DFT results

HSEsol predicts that RhSbSe [P213] has a total magnetic moment per atom of 0.0 μB/atom.

r²SCAN predicts that scheelite-type YVO4 [I41/a] has an enthalpy of formation of -3.3 eV per atom.

r²SCAN gives IrPSe [P213] a volume of 17 Å³/atom.

r²SCAN gives A15 V3Ir (element: N) an avg. E_bind of N inserted into the host of 0.93 eV.

r²SCAN gives ThPb [P63/mmc] an enthalpy of formation of -0.3 eV per atom.

r2SCAN+rVV10, harmonic gives LiAl(BH4)4 [P-4] a minimum optical phonon frequency at q = 0 (r2SCAN, imaginary given as negative) of 132 cm^-1, a highest Γ-point phonon frequency without LO-TO splitting (r2SCAN) of 2580 cm^-1, a DFT (r2SCAN) frequency of the lowest-lying period-doubling lattice mode (imaginary taken as negative) of 76 cm^-1, a largest-magnitude imaginary frequency in the r2SCAN phonon spectrum (shown as negative, 0 if none) of 0 cm^-1, an ω_max (r2SCAN) of 2583 cm^-1 and a mode-averaged phonon frequency ω_avg from the r2SCAN meta-GGA of 1109 cm^-1.

G0W0 with the Bethe-Salpeter equation (from r2SCAN) predicts that Na2TaNbO6 [R3] has a calculated optical gap E_opt from G_0W_0 plus the Bethe-Salpeter equation of 4.97 eV, a lowest direct exciton energy (G0W0+BSE) of 4.97 eV and a calculated exciton binding energy E_b accounted for in the optical band gap of 1.60 eV.

r²SCAN predicts that K3Cu3MnF12 [C2/c] has a calculated smallest valence-to-conduction band separation at the same k-point of 0.82 eV.

r²SCAN gives BiPd2O4 [P-1] a ρ_calc of 8.93 g/cm^3, an energy above the convex hull of competing phases of -35 meV atom⁻¹, an energy of cohesion of 3.98 eV per atom and an electronic DOS g(E_F) of 0.25 per eV per atom.

r2SCAN+rVV10 gives Ba(N3)2 [P21/m] a volume of 16 Å³/atom.

r2SCAN+U predicts that CuCo2F9 [C2] has a largest local moment of 3.04 μ_B and a magnetisation μ_0M of 0.00 T.

r²SCAN gives aluminium niobate (AlNbO4) [P-421m] a ρ_calc of 4.93 g/cm^3, an energy above the convex hull of competing phases of 52 meV atom⁻¹ and an energy of cohesion of 6.60 eV per atom.

r²SCAN predicts that Li3AlSiO5 [Cm] has a ρ_calc of 3.41 g/cm^3, an energy above the convex hull of competing phases of 106 meV atom⁻¹ and an energy of cohesion of 5.45 eV per atom.

DD-r2SCANH with spin-orbit coupling predicts that double perovskite Cs2AgGaBr6 [Fm-3m] has a DD-r²SCANH E_g(min. direct) − E_g(fundamental) of 0.00 eV.

r²SCAN predicts that GaVO3 [R-3] has a total magnetic moment per atom of 0.4 μB/atom.

HSE predicts that LiFeSi2O6 pyroxene [C2/c] has an enthalpy of formation of -2.5 eV per atom.

Experiment gives K2NaInAs2 (orthorhombic) a density of 3.461 g/cm³ (calculated from X-ray cell). HSE predicts that K2NaInAs2 [Ibam] has a calculated smallest valence-to-conduction band separation at the same k-point of 1.32 eV and a ρ_calc of 3.43 g/cm^3.

evGW0 from r2SCAN predicts that CsRb3Cl4 [R-3m] has an E_g^dir (evGW₀) of 8.71 eV.

r2SCAN+U+rVV10 predicts that VTcBr6 [P-31m] has an enthalpy of formation of -0.8 eV per atom.

r²SCAN gives CeNBr [P4/nmm] a ρ_calc of 5.92 g/cm^3 and an energy of cohesion of 5.33 eV per atom.

In experiments on Ga2Te5 (I4/m), the smallest direct gap is 1.36 eV (film, optical absorption corrected for scattering). r2SCAN+rVV10 gives digallium pentatelluride (Ga2Te5) [I4/m] a calculated band-gap energy of 1.2 eV.

PBEsol+DMFT at 600 K predicts that natalyite (NaVSi2O6) (double counting: following, kelvin: 600) has a share of the density of states projected onto magnetic ions at the poorer edge of that gap of 87 %.

r2SCANh gives Ba3YbTa2O9 [P-3m1] (spin-paired calculation) a volume of 15 Å³/atom.

HSEsol gives WI2Cl4 [Cm] an enthalpy of formation of -0.6 eV per atom.